First-principles data

- PbSnO3 [Pm-3m], on the lattice of PbTiO3: MACE-MPA-0 (machine-learned potential) Hill shear modulus 105.8 GPa, aggregate Young's modulus Y (VRH) 277.5 GPa, C11 427.1 GPa, C12 155.1 GPa, C44 89.34 GPa, Voigt-Reuss-Hill Poisson ratio ν_VRH 0.312
- wurtzite InSb: LDA (remark: doubtful) C44 17.13 GPa, Voigt-Reuss-Hill Poisson ratio ν_VRH 0.311, H_V (empirical estimate) 3.025 GPa, polycrystalline longitudinal sound velocity 3.542 km/s, aggregate shear-wave velocity V_S 1.853 km/s, Debye temperature derived from elastic moduli 191.1 K; vs experiment: InSb (F-43m): Poisson's ratio = 0.298 (isotropic average of measured elastic constants), Knoop hardness = 220 kgf/mm² (25 g load, orientation-dependent), longitudinal speed of sound = 3.59 km/s (293 K), transverse speed of sound = 1.91 km/s (293 K), Debye temperature = 202 K
- ordered Sn0.5Si0.5S2 [#42]: PBE electron effective mass m* 0.57 m_e
- Ca2OsLiO6 [#225]: PBEsol average DOS within approximately ±0.2 eV of the Fermi level 0.398 states/eV per atom